* neighborite (sodium magnesium fluoride): PBEsol mean atomic volume 11.3 A^3/atom; vs experimental value: volume 11.18 Å³/atom (150 K, diffraction)
* CaGeO3 perovskite (space group Pnma): r2SCAN lattice parameter along the a axis 5.285 Å, cell parameter along the b axis 7.449 Å, length of lattice vector c 5.261 Å; vs experimental value: a = 5.27, b = 7.447, c = 5.261 Å (single crystal, 295 K, single-crystal X-ray diffraction, on the paper's own axes)
* Na3Sn2ClF6 (space group R-3c), on the r2SCAN structure: G0W0 from r2SCAN calculated smallest direct gap 5.97 eV
* La4310 (La4Ni3O10) (space group Cmce): HSE06+D3 ΔHf -2.68 eV atom⁻¹
* HfAg (space group P4/nmm): optB88-vdW lattice parameter along the a axis 3.429 Å, length of lattice vector c 6.616 Å
* BaHo2CuO5 (space group Pnma): r2SCAN+U (remark: 4f moments left out) site-resolved spin magnetic moment of Cu 0.65 μ_B
* EuBiW2O9 (space group Pnma): PBE net magnetization 0.46 μ_B/atom
* europium (Eu) (space group Im-3m): revPBE+D3 longitudinal velocity of sound 2.03 km/s, transverse sound velocity 1.17 km/s, Debye temperature (ΘD) 104 K; vs experimental value: Eu (phase not stated): Debye temperature 118 K (from elastic constants, at 0 K)
* zircon-type lutetium orthovanadate (space group I41/amd): SCAN (remark: without LO-TO splitting) highest phonon wavenumber at q = 0 (without LO–TO splitting) 929 cm^-1; vs experimental value: highest zone-centre phonon 899 cm⁻¹ (Raman)
* Co2Al5 (space group P63/mmc): r2SCAN+rVV10 cohesive energy E_coh 4.50 eV atom⁻¹
* manganese phosphorus triselenide (MnPSe3) (space group R-3): B3LYP (remark: it relaxed far from the starting structure) lattice parameter along the a axis 6.530 Å, length of lattice vector c 34.298 Å; vs experimental value: a = 6.38 Å
* monoclinic gallium(II) telluride (space group C2/m): rev-vdW-DF2 lattice parameter along the a axis 17.429 Å, cell parameter along the b axis 4.133 Å, length of lattice vector c 10.509 Å, lattice angle β 103.62 °; vs experimental value: a = 17.404, b = 4.077, c = 10.456 Å (on the paper's own axes)
* InSb2Se4Br (space group C2/m): HSE06, corrected for spin-orbit coupling calculated smallest direct gap 1.67 eV; vs experimental value: band gap 1.35 eV (UV-vis diffuse reflectance)
* Cr23C6 (space group Fm-3m): PBEsol lattice parameter along the a axis 10.433 Å; vs experimental value: a = 10.66 Å (face-centred cubic)
* Pb5(PO4)3Cl (space group P63/m): PBE0 ΔHf -1.93 eV atom⁻¹
* niobium pentabromide (NbBr5) (space group P-1): vdW-DF2 mean atomic volume 34.1 A^3/atom; vs experimental value: volume 30.28 Å³/atom (215 K, diffraction)
* Zn2P2S6 (space group C2/m): HSEsol lattice parameter along the a axis 5.914 Å, cell parameter along the b axis 10.246 Å, length of lattice vector c 6.957 Å, lattice angle β 106.31 °; vs experimental value: a = 5.98, b = 10.347, c = 6.806 Å (295 K, powder XRD, on the paper's own axes)
* Bi2Ge3O9 (space group P63/m): B3LYP bulk modulus B 34 GPa
* BaV6O11 (space group P63/mmc): r2SCAN site-resolved spin magnetic moment of V 1.37 μ_B
* lanthanum hafnium oxide pyrochlore: PBEsol, harmonic, on the crystal relaxed again in that highest vibrational frequency at Γ including longitudinal-transverse optical splitting 747 cm^-1
* CuAl2-type Zr2Ni: r2SCAN+D3 net magnetization 0.00 μ_B/atom
* strontium bismuth niobate (SrBi2Nb2O9) (space group Cmc21): revTPSS (remark: without LO-TO splitting) highest phonon wavenumber at q = 0 (without LO–TO splitting) 867 cm^-1
* normal spinel magnesium aluminum oxide: rev-vdW-DF2 lattice parameter along the a axis 8.132 Å; vs experimental value: a = 8.102 Å (spinel)
* Hf3Si2 (space group P4/mbm): r2SCAN, corrected for spin-orbit coupling ΔHf -0.85 eV atom⁻¹